Simulation summary

| crystal | space group | system | measured | method | remark | volume [Å³ per atom] |
|---|---|---|---|---|---|---|
| Ba2ZrTiO6 | Amm2, #38 | (100)-plane biaxial strain: +1% | - | PET-MAD-S 1.6+D3(BJ) (machine-learned potential) | - | 14 |
| GeBiSbTe4 | I-4m2, #119 | pressure: 0.5 GPa | - | DFT (PBE) | - | 33 |
| KYSn2O6 | Amm2, #38 | - | - | DFT (r2SCAN) | doubtful | 13 |
| calcite-type scandium borate | - | pressure: 1.5 GPa | ScBO3 (R-3c) at ambient pressure: volume 9.93 Å³/atom (diffraction) | DFT (PBE) | - | 10 |
| ordered Mg0.5Zn0.5O | Cm, #8 | +4.5% [001] uniaxial strain | - | DFT (PBE) | - | 12 |
| NaLiTa2O6 | Cmmm, #65 | - | - | DFT (r2SCAN) | - | 12 |
| SnTa2CGe2 | I-4m2, #119 | - | - | DFT (PBEsol) | - | 21 |
| Sr2ZrTiO6 | I4/m, #87 | pressure: 8 GPa | - | PET-OMAD-S (machine-learned potential) | - | 12 |